First-principles data

Sr$_{2}$YNbO$_{6}$ [P2$_{1}$/c, No. 14]; HSEsol; static ε$_{r}$ 28.8; vs experimental value: static permittivity 32 (ceramic, microwave frequency)
B$_{4}$C [Cm, No. 8]; r2SCAN+D3; static ε$_{r}$ 7.8; vs experimental value: B4C (rhombohedral, R-3m): static permittivity 10
MgAl2O4 spinel [Fd-3m]; HSE06+D3; static ε$_{r}$ 7.6; vs experimental value: static permittivity 8.4 (spinel)
orthoferrite YbFeO$_{3}$ [Pnma, No. 62]; PBE0; static ε$_{r}$ 28.5
CdCl2-type FeCl$_{2}$; r2SCAN+D4, with HSE06's ε∞; static ε$_{r}$ 6.2
double perovskite Ba$_{2}$MgWO$_{6}$; B3LYP; static ε$_{r}$ 24.9; vs experimental value: static permittivity 19 (complex perovskite, at microwave frequency)
SrGa2S4 [Fddd]; HSEsol; static ε$_{r}$ 8.5; vs experimental value: static permittivity 14 (orthorhombic)
rutile MnF$_{2}$; r2SCAN+D4, with HSE06's ε∞; static ε$_{r}$ 7.6
NbSbO4 [Pna21]; PBE0; static ε$_{r}$ 78.3
BaZnP2O7 [P-1]; r2SCAN0; static ε$_{r}$ 8.2
BaTe$_{4}$O$_{9}$ [C2/c, No. 15]; PBE+D3; static ε$_{r}$ 19.4; vs experimental value: BaTe4O9 (monoclinic): static permittivity 17.5 (ceramic, microwave frequency)
NdAlO$_{3}$ perovskite [R$\bar{3}$c, No. 167]; r2SCANh; static ε$_{r}$ 22.6; vs experimental value: static permittivity 22 (powder, microwave permittivity)
α-Bi$_{2}$Mo$_{3}$O$_{12}$; HSE06 hybrid DFT; static ε$_{r}$ 21.2; vs experimental value: static permittivity 19 (ceramic, at microwave frequency)
Bi$_{4}$Si$_{3}$O$_{12}$ [I$\bar{4}$3d, No. 220]; r2SCAN+D4; static ε$_{r}$ 15.7; vs experimental value: static permittivity 13.3 (ceramic, at 15 GHz, tape sintered at 900 C)
ZnAl$_{2}$O$_{4}$ spinel; r2SCAN meta-GGA; static ε$_{r}$ 8.4; vs experimental value: static permittivity 8.5 (spinel, ceramic, at microwave frequency)
phenacite (Be$_{2}$SiO$_{4}$); revPBE; static ε$_{r}$ 6.4; vs experimental value: static permittivity 6.21 (phenacite, single crystal, at 1 MHz, average over directions, two-terminal with edge corrections)
brucite Mg(OH)2 [P-3m1]; r2SCANh; static ε$_{r}$ 7.0; vs experimental value: static permittivity 8.9 (brucite)
beta-GaS [P6$_{3}$/mmc, No. 194]; B3LYP (remark: it relaxed far from the starting structure); static ε$_{r}$ 5.5; vs experimental value: static permittivity 8.63 (average over crystal directions)
La2Ti2O7 [P21]; PBE+D3; static ε$_{r}$ 60.0; vs experimental value: static permittivity 50 (ceramic)
CaCuP2O7 [P21/c]; revPBE+D3; static ε$_{r}$ 8.9; vs experimental value: static permittivity 9.8 (monoclinic, ceramic, LCR meter)
hexagonal perovskite Ba$_{5}$Nb$_{4}$O$_{15}$; r2SCAN+D3; static ε$_{r}$ 58.9; vs experimental value: static permittivity 42 (powder, microwave dielectric resonator)
B2 CsI; r2SCAN+D4; static ε$_{r}$ 6.8; vs experimental value: static permittivity 6.31 (298 K, at 1.6 kHz)